DFT results

Formula & Space group & experiment & Theory & Remark & Result \\
\hline
Ba2Pd4SnSb3 & P-4m2 & - & r2SCAN & - & states at Fermi level with spin-orbit coupling 0.50 per eV per atom \\
SrMgPt2Al & I-4m2, No. 119 & - & r2SCAN & - & mean Bader basin volume (Sr) 18.2 Å³; mean Bader basin volume (Mg) 5.8 Å³; mean Bader basin volume (Pt) 34.8 Å³; mean Bader basin volume (Al) 9.1 Å³ \\
Gd5Si3C & P6_3/mcm, No. 193 & - & r2SCAN & - & field gradient Vzz (Si) 5.69 ×10²¹ V/m²; field gradient's asymmetry (Si) 0.19; field gradient Vzz (C) -0.98 ×10²¹ V/m²; field gradient's asymmetry (C) 0.07 \\
NiV2Se4 & C2/m, No. 12 & - & r2SCAN & - & reflectance (450 nm) 36 %; reflectance (550 nm) 35 %; reflectance (633 nm) 39 %; reflectance (650 nm) 39 % \\
TlV2TeO8 & C2/m, No. 12 & - & r2SCAN & - & magnetic moment 0.0 μB/atom \\
Ag3SbSe3 & P2_1/c, No. 14 & - & HSE06 & - & calculated band gap 1.8 eV \\
LaNb2Ni9 & R-3m, No. 166 & - & r2SCAN & - & plasma frequency 2.26 eV; rms Fermi velocity 1.98 ×10⁵ m/s; resistivity times mean free path 20.4 ×10⁻¹⁶ Ω m²; lowest plasma frequency 2.19 eV; highest plasma frequency 2.38 eV; resistivity times mean free path along best axis 19.1 ×10⁻¹⁶ Ω m² \\
C24H32N4O6 & P-1, No. 2 & - & r2SCAN+rVV10 & - & mean Bader charge (C) 0.39 e; mean Bader charge (H) 0.11 e; mean Bader charge (O) -1.25 e; mean Bader charge (N) -1.32 e \\
Sr2ZrVO6 & P-1, No. 2 & - & r2SCAN+U & - & energy above hull 20 meV/atom; density 5.41 g/cm³ \\
Co2GeS4 & Fd-3m, No. 227 & - & r2SCAN & - & mean Bader basin volume (Co) 9.6 Å³; mean Bader basin volume (Ge) 15.7 Å³; mean Bader basin volume (S) 20.0 Å³ \\
CaTiPt2 & P4/mmm, No. 123 & - & r2SCAN & - & mean Bader basin volume (Ca) 13.2 Å³; mean Bader basin volume (Ti) 9.1 Å³; mean Bader basin volume (Pt) 25.7 Å³ \\
Cs2LiSbCl6 & Fm-3m, No. 225 & - & r2SCAN+rVV10 & - & mean Bader charge (Cs) 0.88 e; mean Bader charge (Li) 0.92 e; mean Bader charge (Sb) 1.71 e; mean Bader charge (Cl) -0.73 e \\
AgIr4S8 & C2/m, No. 12 & - & r2SCAN & - & reflectance (450 nm) 40 %; reflectance (550 nm) 35 %; reflectance (633 nm) 36 %; reflectance (650 nm) 36 % \\
Na2Sr3PaS6 & C2/m, No. 12 & - & r2SCAN+rVV10 shifted to the HSE06 gap & - & refractive index at 589 nm (along b) 2.16; refractive index at 589 nm (nearly perpendicular to the bc plane) 2.16; refractive index at 589 nm (at 3° from c) 2.21 \\
Mn3Cr3Sn2O16 & Cm & - & r2SCAN+U & - & electron density of states mass 7.3 m_e; effective density of conduction states at 300 K 4.9e+20 per cm³; distance to the next conduction band of its spin 0.00 eV; distance to the conduction bottom of the other spin 1.55 eV; hole mass 3.0 m_e; hole density of states mass 1.9 m_e \\
SrLaIn2 & Pmmm, No. 47 & - & r2SCAN & - & colour CIELAB (L*) 82; colour CIELAB (a*) -4; colour CIELAB (b*) 5; colour CIELAB (C*) 6 \\
LaScAl4 & R-3m & - & r2SCAN & - & mean interband ε2 from 800 to 2500 nm 45 \\
La8Au2Al & Imm2, No. 44 & - & r2SCAN & - & reflectance (450 nm) 62 %; reflectance (550 nm) 67 %; reflectance (633 nm) 68 %; reflectance (650 nm) 68 % \\
Rb3La2PaS6 & C2/m & - & r2SCAN+rVV10 & - & states at Fermi level with spin-orbit coupling 0.58 per eV per atom \\
BePH3 & C2, No. 5 & - & r2SCAN+rVV10 & - & electron mass within layers 0.70 m_e; electron density of states mass 1.3 m_e; effective density of conduction states at 300 K 3.9e+19 per cm³; distance to the next conduction band 0.88 eV; hole mass 0.74 m_e; hole mass within layers 0.50 m_e \\
ScIr4Al3 & P4/mmm & - & r2SCAN & - & interband ε2 (3 eV) 15; interband ε2 (5 eV) 12 \\
ZrPtGa & P-62c & - & r2SCAN & metallic, and in good metals electrons carry most of the heat & electronic thermal conductivity by Wiedemann Franz at 300 K 4.1 W/(m K); bulk over shear modulus 2.09; longitudinal sound speed 4.98 km/s; transverse sound speed 2.69 km/s; mean sound speed 3.00 km/s; Debye temperature 344 K; minimum lattice thermal conductivity 0.85 W/(m K) \\
TlF & P4/nmm & volume 21.91 Å³/atom (diffraction) & r2SCAN+rVV10 & - & volume 20 Å³/atom \\
BaGdCuTeSe2 & Cmcm, No. 63 & - & r2SCAN+rVV10 & - & distance to the next valence band of its spin 0.08 eV \\